We ran MS1 on Bi$_{6}$ClIO$_{8}$ (I4/mmm) and found that its CBM effective mass is 0.28 mₑ.

We ran DFT (PBEsol) on γ-O$_{3}$W and found that its cell parameter a is 7.627 Å, its lattice parameter b is 7.507 Å, its length of lattice vector c is 10.78 Å and its lattice angle β of the conventional cell is 134.8 °. In experiments on it, a = 7.297, b = 7.528, c = 7.68 Å (monoclinic, powder, P21/n setting, XRD Rietveld refinement, on the paper's own axes).

We ran DFT (PBEsol) on Mg substituting for Sn in RuSn2 (I4/mcm) (1 in 16) and found that its ΔE$_{sub}$ is 0.2 eV.

When NaO$_{2}$Tl (I4$_{1}$/amd) is calculated with DFT-LDA (remark: doubtful: it includes the strain energy of another functional's geometry), the formation energy from the elements is -1.4 eV per atom.

We ran HSE06 hybrid DFT on the (010) ClCs$_{2}$HO surface (P2$_{1}$/m) (film 9.3 angstroms in thickness) and found that its specific surface energy is 0.1 J/m^2.

We ran r2SCAN meta-GGA on AsP$_{2}$Sc$_{4}$Se (P4/mmm) and found that its theoretical density is 4.205 g cm⁻³, its mean nearest-neighbour distance is 2.692 Å, its cell parameter a is 5.387 Å, its length of lattice vector c is 5.385 Å, its avg. distance from As to its 6 NNs is 2.693 Å and its avg. distance from P to its 6 NNs is 2.693 Å.

We ran DFT-LDA on the (10$\bar{1}$0) ordered Hg$_{0.5}$Zn$_{0.5}$O surface (R$\bar{3}$m) (film 3.7 angstroms in thickness) and found that its specific surface energy is 1.6 J/m^2.

When calcium incorporated on the strontium sublattice (Ca$_\text{Sr}$) in AlPd$_{2}$Sr (R$\bar{3}$m) (substituted fraction x = 1/8) is calculated with HSE06 hybrid DFT, the density of states within about 0.4 eV of the Fermi energy is 0.374 states/eV per atom.

When F$_{3}$HZr$_{4}$ (I$\bar{4}$2m) is calculated with r2SCAN meta-GGA, the V/N is 15 Å3/atom.

When iridium incorporated on the hafnium sublattice (Ir$_\text{Hf}$) in scheelite GeHfO$_{4}$ (substituted fraction x = 1/10) is calculated with r2SCAN meta-GGA (remark: doubtful: two programs disagree under PBEsol), the ΔE$_{sub}$ is 11.7 eV.

When CoLa$_{12}$Pt$_{11}$Sc$_{6}$ (Amm2) is calculated with r2SCAN meta-GGA, the density of states within about 0.4 eV of the Fermi energy is 0.957 states/eV per atom.

When the (100) AlAu$_{2}$Ca$_{2}$ surface (C2/c) (film 14.8 angstroms in thickness) is calculated with PET-OMat-S (machine-learned potential), the specific surface energy is 0.6 J/m^2.